DFT results

DD-r²SCANH with spin-orbit coupling predicts that Mg5Zn7O12 (space group Pm) has a DD-r2SCANH minimum direct gap minus fundamental gap of 0.00 eV. a learned potential, on slabs that it relaxed and DFT didn't gives La8In (space group I4/mmm) (face: (0 0 1)) a mean surface energy γ of the equilibrium morphology (slabs relaxed by ML force field, not by DFT) of 0.89 J/m^2, a Wulff area fraction of the main facet family from slabs relaxed with a machine-learning potential but not with DFT of 43 %, a flatness of the equilibrium crystal shape from slabs relaxed with a machine-learning potential rather than DFT of 1, an elongation of the Wulff polyhedron based on surface slabs relaxed by a machine-learned force field instead of DFT of 1.01, a Wulff shape sphericity (MLIP-relaxed slabs, no DFT relaxation) of 0.95 and a Wulff area fraction of {001} from slabs relaxed with a machine-learned potential and not with DFT of 11 %. r2SCAN gives VNi3 (space group Cmcm) a calculated band gap of 0.00 eV. HSE06 predicts that hexagonal ZnMoN2 (space group #186) has a calculated band gap of 0.79 eV. r²SCAN+rVV10 gives hexagonal Bi3OTe3 (space group #176) a ρ of 7.51 g/cm3, a formation energy with respect to competing phases of 133 meV per atom, an atomization energy per atom of 2.96 eV per atom and a density of states at the Fermi level of 0.17 per eV per atom. r2SCAN gives CaAl4SiN6 (space group P21) a net magnetization of 0.00 μ_B/atom. r2SCAN predicts that cubic PaVSiO7 (space group #198) has a K_0 of 102 GPa. HSE06 predicts that monoclinic CsLaTh2O6 (space group #12) has a calculated direct band gap of 4.33 eV, a calculated E_g^SOC of 4.14 eV, a ρ of 7.92 g/cm3 and a formation energy with respect to competing phases of 36 meV per atom. vdW-DF3-opt2 predicts that galena (PbS) has a ρ of 7.52 g/cm3. In the lab, PbS (Fm-3m) shows a density of 7.61 g/cm³ (cubic). r2SCAN gives tetragonal Li2SrSiSe4 (space group #121) a G-modulus of 22 GPa and a Young's modulus of 55 GPa. r2SCAN predicts that KNaSi4O9 (space group R3) has a calculated band gap of 4.93 eV. r2SCAN predicts that orthorhombic Bi2Sc3Zr3N4 (space group #58) has a G-modulus of 68 GPa and a Young's modulus of 175 GPa. r2SCAN gives monoclinic Ta6V8Ge3C10As3 (space group #6) a G-modulus of 118 GPa and a Young's modulus of 301 GPa. r2SCAN gives trigonal CoNi3 (space group #164) a largest atomic magnetic moment of 2.00 Bohr magnetons, a saturation magnetization of 1.12 T, a magnitude of the spin polarisation of the Fermi-level density of states of 71 % and an E(lowest non-FM order) − E(FM) of 34 meV per magnetic atom. Measurements on CoNi3 (alloy, Fm-3m) find an ordered moment of 1.9 μB (for Co, neutron diffuse scattering) and a saturation moment per atom of 0.9625 μB (magnetic induction). r2SCAN gives triclinic BaHf6Ta2Sb4S24 (space group #1) a ΔE_f of -1.28 eV per atom. r2SCAN gives the (212) facet of tetragonal TiCoRh2 (space group #123) an E_surf of 2.45 J/m^2. r²SCAN+rVV10 gives monoclinic ordered AgAlTe0.5Se1.5 (space group #5) an atomic volume of 25.7 Å^3/atom. HSE06 with spin-orbit coupling predicts that monoclinic SrMgCdP2 (space group #14) has a difference between the direct and fundamental band gaps (HSE06+SOC) of 0.00 eV and a HSE06 band gap reduction due to spin-orbit coupling of 0.01 eV. r2SCAN gives YNiGa2 (space group Cmcm) a net magnetization of 0.00 μ_B/atom. RPBE predicts that the (001) surface of Pt4AgAu (space group Cm) has a C adsorption energy (RPBE) of 3.14 eV, an energy of adsorption of CH3 (GGA-RPBE) of 0.97 eV and a relative adsorption energy E_ad(C) − E_ad(CH3) at the RPBE level of 2.17 eV. r2SCAN gives the neutral oxygen vacancy (V_O) in cubic Tl3Al5O12 (space group #230) (in the oxygen-rich limit) a defect formation enthalpy ΔH_f of 3.92 eV. HSE06 gives monoclinic ordered Ga0.5Al1.5O3 (space group #12) a calculated band gap of 5.66 eV. As measured, Ga0.5Al1.5O3 (alloy, R-3c) has a band gap of 7.88 eV (film, XPS energy-loss onset). r2SCAN gives WRh (space group P4/mmm) an average energy of a set of vacancies of 3.07 eV. r2SCAN predicts that Sr23ZnZr4O32 (space group Cm) has a calculated band gap of 3.94 eV. HSE06 predicts that orthorhombic Cs2SrBr4 (space group #64) has a calculated direct band gap of 5.48 eV. r²SCAN+U gives Sm2MnAlO6 (space group P21/c) (remark: 4f levels left out) a calculated direct band gap of 1.69 eV. r2SCAN gives monoclinic BiO2 (space group #14) a ρ of 9.00 g/cm3, a formation energy with respect to competing phases of 17 meV per atom and an atomization energy per atom of 3.74 eV per atom. r2SCAN predicts that tetragonal TaCuGa2 (space group #123) has a G-modulus of 85 GPa and a Young's modulus of 217 GPa. r2SCAN gives the (20-21) surface of Os3Ir (space group P63/mmc) an E_surf of 3.47 J/m^2. r²SCAN+U predicts that rhombohedral CuCo2O4H (space group #166) has an average surface energy γ_avg of the Wulff particle of 1.04 J/m^2, a Wulff area fraction of the main facet family of 47 %, a flatness of the crystal's equilibrium form of 1.96, an equilibrium crystal shape (ECS) elongation of 1, a sphericity Ψ of the equilibrium particle shape of 0.80 and an E_form (5 nm NP) of -1.039 eV per atom. r2SCAN gives Li2HfO3 (space group Cmmm) a ρ of 6.30 g/cm3 and an atomization energy per atom of 6.01 eV per atom. When Li2HfO3 (Cc) is measured, the density is 6.54 g/cm³ (directly measured, not X-ray density). r2SCAN gives Pt5AlSi (space group P4/mmm) a calculated band gap of 0.00 eV.